Simulation summary

rhombohedral HgZr5N4 (space group R-3m); revTPSS; net spin moment 0.00 μB/atom
cubic Mg7Fe2O9 (space group Fm-3m); r2SCAN+U (remark: the magnetic order is undecided); net spin moment 0.44 μB/atom
double perovskite barium calcium tungstate (space group Fm-3m); r²SCAN; density ρ 6.65 g/cm³; decomposition energy ΔE_d (compound minus competing phases) -67 meV/atom; cohesive energy per atom 6.19 eV per atom
monoclinic SnSi2O6 (space group C2); derived from HSE06, and from the study of self-trapping (r2SCAN, with the carrier's self-interaction removed), with any spin-orbit correction; calculated band gap (including any spin-orbit correction) minus the self-trapped electron level depth 3.62 eV
tetragonal BaMn3Co8Si3P2 (space group P4/mmm); r²SCAN; maximum on-site magnetic moment 3.09 μ_B; magnetization 0.00 T; magnitude of the spin polarisation of the Fermi-level density of states 0.00 %; lowest energy among non-FM spin configurations, referenced to FM -5 meV per magnetic atom
wurtzite silicon carbide, start: r²SCAN; GW (G₀W₀@r2SCAN); calculated energy band gap 3.51 eV [measured: band gap 3.33 eV (optical)]
monoclinic zinc antimony nitride (space group C2/m); r2SCAN+rVV10; net spin moment 0.00 μB/atom
hexagonal Cu3Pa7O19 (space group P63/m); HSE; calculated minimum vertical gap between the valence and conduction bands 3.19 eV; calculated E_g (with SOC) 3.00 eV